According to HSE, AgIrSc2 [P4/mmm, No. 123] (remark: doubtful: it includes the strain energy of another functional's geometry) has a formation energy from the elements of -0.78 eV per atom.
At the HSE level, MgSrF4 [I41/a, No. 88] (remark: doubtful: the cell is unstable against strain in DFT) shows a bulk modulus B of 62 GPa.
At the PET-OMat-S (machine-learned potential) level, Cu2ScInO2Te2 [P4mm, No. 99] (remark: without LO-TO splitting) shows a highest phonon wavenumber at q = 0 (without LO–TO splitting) of 479 cm^-1.
According to Stillinger-Weber (force field), HgCd2SSe2 [P3m1, No. 156] (remark: without LO-TO splitting) has a highest phonon wavenumber at q = 0 (without LO–TO splitting) of 354 cm^-1.
According to r²SCAN, In3SbTe2 [Immm, No. 71] (at 1 GPa) has a density of states within about 0.2 eV of the Fermi energy of 0.271 states/eV per atom.
At the MEAM (force field) level, FeCoNi2 [P4/mmm] shows an elastic stiffness coefficient c44 of 112.6 GPa, a ν_VRH of 0.300, a longitudinal sound velocity vl (polycrystalline) of 6.127 km/s, a polycrystalline transverse sound velocity of 3.274 km/s and an elastic-constant Debye temperature TD of 485.7 K.
At the DFT-LDA level, beta-cristobalite SiO2 [I-42d, No. 122] shows an average volume per atom of 14.7 Å3/atom. As measured, SiO2 (P3221) has a volume of 12.57 Å³/atom (diffraction).
At the HISS level, Au2ZrAl [P4/mmm] (on the lattice of Au2AgAl) (remark: doubtful) shows a density of states within about 0.2 eV of the Fermi energy of 0.508 states/eV per atom and an average band velocity magnitude at EF of 6.487 10⁵ m/s.
According to HSE, Pd2Nb [Immm, No. 71] (at 6 GPa) has a min. optical phonon freq. at Γ (imag. as negative) of 141.9 cm^-1.
At the SCAN level, Rb2Li2GeO4 [C2/m] (on the lattice of Rb2Li2PbO4) shows a calculated band-gap energy of 2.31 eV.
At the GGA-PBEsol level, infinite-layer SrCuO2 [P4/mmm] (+1.5% uniaxial strain along [100]) shows a density of states within about 0.2 eV of the Fermi energy of 0.179 states/eV per atom, an average band velocity magnitude at EF of 6.742 10⁵ m/s, an energy relative to the unstrained structure of 1.816 meV/atom and a longitudinal stress in uniaxial tension (+) or compression (−) of 2.944 GPa.
At the r²SCAN level, GaKSe3 [Cmc21, No. 36] shows a calculated band-gap energy of 0.00 eV.
According to DFT-LDA, beta-MnB ((100) biaxial strain, ε = +2%) has a density of states within about 0.2 eV of the Fermi energy of 0.358 states/eV per atom, a spin polarization near EF of 15.37 % and a maximum local spin moment of 2.087 μB.
At the GGA-PBEsol level, cubic PbCsCl3 (remark: doubtful) shows a calculated minimum direct energy gap of 1.831 eV.
At the r2SCAN+rVV10 level, Ti2SSeTe2 [Pm] shows an average volume per atom of 24.2 Å3/atom.
According to OFR2, ReTa4 [R-3m, No. 166] has a density of states within about 0.2 eV of the Fermi energy of 0.870 states/eV per atom.
At the GGA-PBEsol level, MoNbTaSi6 [P2, No. 3] shows an elastic-constant Debye temperature TD of 633.0 K.
According to HSE, NbAg3Se4 [P-43m, No. 215] has a calculated minimum direct energy gap of 2.603 eV.
According to DFT-LDA, PtMnO4 [I41md, No. 109] (remark: not the ground state) has a density of states within about 0.4 eV of the Fermi energy of 0.479 states/eV per atom, a spin polarization near EF of 15.61 % and a maximum local spin moment of 2.312 μB.
At the HISS level, CuAg2Nb [P4/mmm, No. 123] shows a density of states within about 0.2 eV of the Fermi energy of 0.251 states/eV per atom, a spin polarization near EF of -15.93 % and a maximum local spin moment of 2.251 μB.
At the HSE level, BaPdGe2 [R-3m] shows a density of states within about 0.2 eV of the Fermi energy of 0.302 states/eV per atom and an average band velocity magnitude at EF of 6.530 10⁵ m/s.
According to PET-OMat-S (machine-learned potential), Ba2InPO6 [Fm-3m] (+1.5% biaxial strain in the (001) plane) has a min. optical phonon freq. at Γ (imag. as negative) of 123.6 cm^-1.
According to r²SCAN, Zn2CdS2Se [I-4m2, No. 119] has an average volume per atom of 22.5 Å3/atom.
According to HSE, Au2Pd3Y [Cmmm, No. 65] has an average volume per atom of 18.8 Å3/atom.